First-principles data

Q: What does BLYP give for KAsSe₂ (Cc, #9)?
A: The theoretical least direct gap is 1.60 eV.

Task: estimate the HSE06, corrected for spin-orbit coupling result for crocoite (lead(II) chromate).
Answer: theoretical least direct gap 3.09 eV
As measured, it has a band gap of 2.3 eV (monazite, monoclinic P21/n, optical absorption).

Task: estimate the HSE result for orthorhombic perovskite neodymium scandium oxide (on the r2SCAN structure) (remark: 4f levels left out).
Answer: theoretical least direct gap 6.15 eV
In experiments on NdScO3 (Pnma), the band gap is 5.52 eV (film, ellipsometry).

Task: estimate the LAK result for Pb₃BiV₃O₁₂ (Cc, #9).
Answer: theoretical least direct gap 3.18 eV

Task: estimate the G0W0@r2SCAN result for SrSn₂Se₄ (Fdd2, #43) (on the r2SCAN+rVV10 structure) (remark: it relaxed far from the starting structure).
Answer: theoretical least direct gap 2.26 eV

Q: What does HSE give for chalcopyrite cadmium tin diarsenide?
A: The theoretical least direct gap is 0.22 eV.
In experiments on it, the band gap is 0.26 eV (chalcopyrite, 298 K).

Q: What does r2SCAN0 give for CoTa2O6 (P42/mnm)?
A: The theoretical least direct gap is 5.12 eV.
Experiment gives it a band gap of 3.22 eV (trirutile, powder, UV-Vis diffuse reflectance).

Task: estimate the HSEsol result for KAg₂SbS₄ (I4̄2m, #121).
Answer: theoretical least direct gap 2.33 eV

Q: What does B3LYP give for auric chloride (P2₁/c, #14) (remark: it relaxed far from the starting structure)?
A: The theoretical least direct gap is 3.13 eV.

Q: What does r2SCAN+D4 give for Ba₅(BO₃)₃F (Pnma, #62)?
A: The theoretical least direct gap is 4.69 eV.
In the lab, it shows an optical gap of 5.42 eV (orthorhombic, Sr5(BO3)3F type, single crystal, 80 K, optical absorption).

Task: estimate the DD-RSH-CAM result for NaCl-type lithium hydride (on the r2SCAN structure).
Answer: theoretical least direct gap 5.09 eV

Task: estimate the HSE result for Mn₃Ta₂O₈ (I4₁/a, #88).
Answer: theoretical least direct gap 3.84 eV

Q: What does r2SCAN0 give for SbSeI (Pnma)?
A: The theoretical least direct gap is 2.93 eV.

Task: estimate the revPBE+D3 result for alpha-germanium(II) selenide (remark: D3 may have made this false).
Answer: theoretical least direct gap 0.96 eV
In experiments on it, the smallest direct gap is 1.15 eV (single crystal, room-temperature absorption).

Task: estimate the HSE06 with spin-orbit coupling result for jeppeite (potassium hexatitanate) (on the r2SCAN structure).
Answer: theoretical least direct gap 4.56 eV
Experiment gives K2Ti6O13 (C2/m) a band gap of 3.5 eV (powder).

Task: estimate the LDA result for sinoite (disilicon dinitride oxide).
Answer: theoretical least direct gap 4.99 eV

Q: What does r2SCAN0 give for CsCuZrS₃ (Cmcm, #63)?
A: The theoretical least direct gap is 2.43 eV.
When it is measured, the band gap is 1.42 eV (diffuse reflectance).

Q: What does r2SCANh give for AgBiP₂Se₆ (R3̄, #148)?
A: The theoretical least direct gap is 2.34 eV.
In experiments on it, the smallest direct gap is 1.67 eV (20 K, micro-thermoreflectance).

Task: estimate the B3LYP result for perovskite KZnF3 (Pm-3m).
Answer: theoretical least direct gap 7.85 eV

Task: estimate the TASK result for Cs2MgSn3Se8 (P212121) (on the r2SCAN+rVV10 structure).
Answer: theoretical least direct gap 2.28 eV
Measurements on it find a band gap of 1.92 eV (orthorhombic).

Task: estimate the revPBE result for KYbSiS4 (P21).
Answer: theoretical least direct gap 0.06 eV

Task: estimate the HLE17 result for tin niobate (C2/c, #15) (on the r2SCAN structure).
Answer: theoretical least direct gap 1.92 eV

Q: What does HSE give for alpha-strontium metasilicate?
A: The theoretical least direct gap is 6.47 eV.

Q: What does HSE give for CsHoZnTe₃ (Cmcm, #63) (remark: 4f levels left out)?
A: The theoretical least direct gap is 2.16 eV.
In the lab, it shows a band gap of 2.12 eV (orthorhombic, approximate).